GW (G0W0 from r²SCAN) gives CaCd2Ga2N4 (space group Cm, monoclinic) a computed bandgap of 0.93 eV.
PBEsol on HSE06 bands+SOC predicts that InB3N4 (space group P-43m) (+2% biaxial strain in the (111) plane) has a mean mobility of electrons over crystal directions at room temperature of 49.52 cm²/(V s), an average electron mobility in the strained plane at room temperature of 46.32 cm²/(V s) and a cross-plane electron mobility (normal to the strained plane, 300 K) of 55.91 cm²/(V s).
PBEsol gives GeSi9 (space group Imm2) a bulk modulus of 91 GPa.
OFR2 predicts that Ga6PAs4Sb (space group Pmm2, orthorhombic) has a cell volume per atom of 22.9 A^3/atom.
r²SCAN gives MgLaAgSi2 (space group F222) an a of 6.094 angstrom, a b lattice parameter of 6.098 angstrom, a c-axis length of 10.99 angstrom, a mass per unit volume of 5.324 g/cm3, a mean distance to the closest neighbouring atom of 2.663 angstrom and a mean bond length at the Si site for 5-fold coordination of 2.604 angstrom.
r²SCAN gives La2Al2SeS3 (space group Pm, monoclinic) a mean clamped-ion dielectric constant of 11.09 and a direction-averaged n(0) of 3.330.
HSE06 predicts that AgGaTe2 (space group P3m1, trigonal) (lattice parameters set to InGaTe2 values) has a computed bandgap of 0.00 eV. As measured, unstrained AgGaTe2 (chalcopyrite, I-42d) has a band gap of 1.32 eV (direct).
PBEsol predicts that BaCaSe2 (space group P6_3/mmc, hexagonal) has a computed bandgap of 1.63 eV.
HSE06 predicts that zircon-type YAsO4 (space group I41/amd) has a computed bandgap of 5.98 eV.
PBEsol gives LiTlS (space group P3m1) an elastic-constant Debye temperature TD of 134.0 K.
GAM predicts that AgIn3P2Te2 (space group P-4m2, tetragonal) has a second-order elastic constant C44 of 20.99 GPa, an isotropic Poisson ratio (VRH) of 0.294, a longitudinal wave velocity of the polycrystalline aggregate of 3.565 km s⁻¹, a transverse elastic wave velocity in the polycrystal of 1.927 km s⁻¹ and an elastic-constant Debye temperature TD of 202.8 K.
LDA gives Mg2NiAg (space group P4/mmm, tetragonal) an electronic DOS in a window of about ±0.2 eV centered on the Fermi energy of 0.434 states/eV per atom and a ⟨vF⟩ of 6.836 10⁵ m/s.
LDA predicts that spinel MgAl2Se4 has a cell volume per atom of 22.0 A^3/atom.
LDA gives HfAsP (space group P4/nmm, tetragonal) a cell volume per atom of 16.6 A^3/atom.
SevenNet-0 (machine-learned potential) predicts that CaAl2O4 (space group P2_1/m, monoclinic) (remark: without LO-TO splitting) has a highest optical phonon frequency at Γ of 694 cm^-1.
PET-OMat-S+D3(BJ) (machine-learned potential) gives SO3 (space group P2_1/c, monoclinic) a cell volume per atom of 13.5 A^3/atom. Experiment gives SO3 (P21/c) a volume of 13.78 Å³/atom (diffraction).
r²SCAN predicts that Ga3SeP2 (space group Immm, orthorhombic) has an E_f of -0.20 eV per atom.
BEEF-vdW gives TaSnPtS6 (space group Cm) an electronic DOS in a window of about ±0.2 eV centered on the Fermi energy of 0.377 states/eV per atom.
SevenNet-l3i5 (machine-learned potential) gives Ag2InGaSe4 (space group I-42m, tetragonal) a bulk modulus of 46 GPa.
rVV10 gives Zr3S3Se2Te (space group P3m1, trigonal) ((0001) in-plane biaxial strain of -2.4%, no out-of-plane cell relaxation) (remark: without LO-TO splitting) a highest optical phonon frequency at Γ of 332 cm^-1.
HSE06 predicts that NaSnCl3 (space group R3c, rhombohedral) has a computed bandgap of 4.40 eV.
PET-OMAD-S (machine-learned potential) gives SrZrN2 (space group R-3m, rhombohedral) a bulk modulus of 153 GPa.
SevenNet-0 (machine-learned potential) predicts that Sr2AlO3H (space group I4mm, tetragonal) (+1.5% equibiaxial strain in (110)) has an energy relative to the unstrained structure of 3.400 meV per atom and an average of the two in-plane principal stresses (tension taken as positive) of 2.640 GPa.
mBEEF gives Sr2SbBr (space group R-3m) a hole effective mass (harmonic mean over directions) of 0.659 m0.